Simulation summary

According to PBEsol, half-Heusler HfIrSb (F-43m) has a volume of 20.6 Å^3/atom. According to PET-OMAD-S (machine-learned potential), FeRuAl$_{4}$ (Cmmm) has a volume of 13.1 Å^3/atom. At the r2SCANh level, KLiAgVTe$_{4}$ (I-4) shows a volume of 33.0 Å^3/atom. According to HSEsol, AuCuCoSn (P3m1) (P = 10 GPa) has a volume of 15.4 Å^3/atom. At the r2SCAN+SOC level, BAl4As4Sb (I-4m2) shows a volume of 22.2 Å^3/atom. At the rMS-RPBEl level, Rh$_{4}$Cu (I4/m) shows a volume of 13.3 Å^3/atom. At the MACE-MPA-0 (machine-learned potential) level, Ca$_{2}$LaNbO$_{6}$ (R3) ((0001) biaxial strain, ε = -1%) shows a volume of 14.7 Å^3/atom. According to r²SCAN, Nb$_{8}$V (I4/mmm) has a volume of 17.5 Å^3/atom. At the PBEsol level, Ga3AlAs4 (Amm2) shows a volume of 22.7 Å^3/atom. At the r2SCAN+rVV10 level, Ni$_{3}$O$_{4}$ (Cmmm) (remark: not the ground state; doubtful) shows a volume of 9.3 Å^3/atom. At the LDA level, BaS3 (P-421m) (+0.5% biaxial strain in the (001) plane) shows a volume of 23.1 Å^3/atom. In the lab, unstrained BaS3 (P21212) shows a volume of 24.16 Å³/atom (diffraction). According to HISS+SOC, MgSc$_{2}$HfN$_{4}$ (P2/m) (under uniaxial strain of +1% in the [100] direction) has a volume of 11.2 Å^3/atom.